Calculated properties

r2SCAN+rVV10 run on SrAcClF4 (R3m, #160) finished: volume = 17.6 Å³/atom
r2SCAN+rVV10 run on CsRaSb (Pnma, #62) finished: volume = 49.5 Å³/atom
r2SCAN+rVV10 run on HgTi2Si2N5 (P-3m1) finished: volume = 11.5 Å³/atom
r2SCAN+rVV10 run on Li2CdSe2 (R3m, #160) finished: volume = 22.4 Å³/atom
DFT-r2SCAN run on E-phase TiNiSi finished: volume = 13.0 Å³/atom [experiment: volume = 13.19 Å³/atom (diffraction)]
DFT-r2SCAN run on TiVSi4 (F222, #22) finished: volume = 13.2 Å³/atom
DFT-PBEsol run on YSeS (P4/nmm, #129) finished: volume = 20.5 Å³/atom
DFT-r2SCAN run on Li4SrSb2 (P63/mmc, #194) finished: volume = 23.4 Å³/atom